At the r²SCAN+rVV10 level, Y2InAl (Amm2) (remark: doubtful: it includes the strain energy of another functional's geometry) shows a ΔH$_f$ of -0.55 eV per atom.
According to r²SCAN, Cu$_3$NbS$_2$Te$_2$ (Cmm2) (remark: without LO-TO splitting) has a maximum zone-center phonon frequency (no LO-TO splitting) of 418 cm-1.
At the GGA-PBEsol level, NiAs-type BaO (started as P63/mmc) shows an atomic volume of 19.9 Å^3/atom.
According to GGA-PBEsol, RuIr3Ga4 (Im-3m) has a density of states N(E) averaged over approximately E$_F$ ± 0.4 eV of 0.204 states/eV per atom, a G$_{VRH}$ of 96.84 GPa, an E$_{Hill}$ of 256.7 GPa, a maximum zone-centre vibrational frequency of the computational cell of 250.2 cm-1, a mixing energy relative to IrGa and RuGa in the Pm$\bar{3}$m structure of -58.12 meV/atom and a ν$_{VRH}$ of 0.325.
At the r²SCAN level, CuZrGe (I4/mmm) shows a calculated density of 7.712 g/cm3, an average nearest-neighbour interatomic distance of 2.617 Å, an a of 3.802 Å, a unit cell dimension c of 13.55 Å and an average Zr-site bond length (9 nearest neighbors) of 2.852 Å.
According to r²SCAN, TaVAu6 (Cmmm) has a lowest zone-center optical phonon frequency (negative if imaginary) of 46.91 cm-1.
At the r²SCAN level, intermetallic Co$_2$PdPt$_5$ (I4/mmm) (+1.2% uniaxial strain along [001]) shows an a of 5.443 Å, a unit cell dimension c of 7.829 Å, a calculated density of 17.18 g/cm3, an average nearest-neighbour interatomic distance of 2.721 Å, a minimum first-shell coordination distance d$_{min}$ of Pt of 2.721 Å and a longest Pt–neighbour distance in the first coordination sphere of 2.745 Å.
At the GFN1-xTB (tight binding) level, GeSi$_3$ (P$\bar{4}$m2) (at 1.5 GPa) shows an atomic volume of 22.2 Å^3/atom.
At the GGA-PBEsol level, intermetallic Rh$_2$PdAl (I4/mmm) shows a ΔH$_f$ of -0.43 eV per atom.
According to LDA, Ge$_4$MoSi$_4$Ti$_2$W (C222) (remark: doubtful: it includes the strain energy of another functional's geometry) has a ΔH$_f$ of -0.39 eV per atom.
At the r²SCAN+D4 level, potassium sodium calcium hydride (KNa$_2$CaH$_5$) (Immm) shows a calculated electronic band gap of 3.24 eV.
At the GGA-PBEsol level, rubidium lead zinc fluoride (Rb$_2$PbZnF$_6$) (Fm$\bar{3}$m) shows a m$_e$* of 0.69 m0.
According to SevenNet-0 (machine-learned potential), CTGS (Ca$_3$Ga$_3$O$_{14}$Si$_2$Ta) has an atomic volume of 12.8 Å^3/atom. As measured, it has a volume of 12.34 Å³/atom (293 K, diffraction).
At the LDA level, magnesium cadmium oxide (Mg$_3$CdO$_4$) (P$\bar{4}$3m) (on the lattice of Mg3ZnO4) shows a calculated electronic band gap of 2.38 eV.
According to PBEsol+DMFT, intermetallic PtPd$_2$ (P$\bar{3}$m1) (+3% biaxial strain in the (0001) plane, other dimensions held) has a largest persistent d-electron local moment in the paramagnet of 0.108 μ_B, a maximum short-time (τ = 0) d-shell moment of 0.732 μ_B and a ratio of the quasiparticle effective mass to the band mass of 1.131.
According to GGA-PBEsol, lithium mercury bromide (Li$_2$HgBr$_4$) (P$\bar{4}$2m) has a ΔH$_f$ of -1.19 eV per atom.
According to DD-r²SCANH, GaS (Fmm2) has a calculated electronic band gap of 2.93 eV. In experiments on GaS (beta polytype, hexagonal, P63/mmc), the band gap is 2.59 eV (77 K).
At the HSE level, intermetallic Ti$_3$Cu (Immm) (remark: doubtful: it relaxed to a cell whose proportions differ from the given one's by over 8%) shows a calculated electronic band gap of 0.00 eV.
According to G0W0+BSE, magnesium aluminum titanium oxide (MgAl$_2$TiO$_6$) (R3) (-3.6% uniaxial strain along [0001]) has a binding energy E$_{bind}$ of the lowest momentum-direct exciton of 1.097 eV, an E$_{opt}$ (first bright exciton) of 5.305 eV and a BSE refractive index at 589 nm of 1.958.
According to r²SCAN, Ga2SbS4 (I4/m) (remark: doubtful: a missing or small moment may come from starting with too little spin, or none) has a density of states N(E) averaged over approximately E$_F$ ± 0.2 eV of 0.652 states/eV per atom.
At the G0W0+BSE level, strontium calcium fluoride (SrCa$_2$F$_6$) (P$\bar{3}$1m) (remark: doubtful: differences from other cells or methods may come from unequal k-meshes, smearings or other settings) shows a binding energy E$_{bind}$ of the lowest momentum-direct exciton of 1.571 eV.
At the PET-OMat-S (machine-learned potential) level, Cd3S2Se (R3m) shows a lattice thermal conductivity at room temperature, averaged over x, y and z of 6.662 W/(m K), an in-plane (⊥ c) lattice thermal conductivity at room temperature of 6.703 W/(m K), a lattice contribution to the c-axis thermal conductivity at room temperature of 6.579 W/(m K) and an isotropic average of the lattice thermal conductivity tensor at room temperature in the absence of isotopic disorder of 6.840 W/(m K).
At the GGA-PBEsol level, barium gallium oxide (Ba$_2$GaO$_4$) (I4/mmm) (remark: without LO-TO splitting) shows a maximum zone-center phonon frequency (no LO-TO splitting) of 503 cm-1.
At the EAM (force field) level, Ta5Co (Cmmm) shows a G$_{VRH}$ of 50.96 GPa, an E$_{Hill}$ of 138.8 GPa, a ν$_{VRH}$ of 0.361, an isotropic aggregate V$_P$ of 3.856 km s⁻¹, a v$_t$ (polycrystal) of 1.797 km s⁻¹ and an elastic Debye temperature θ$_D$ of 234.8 K.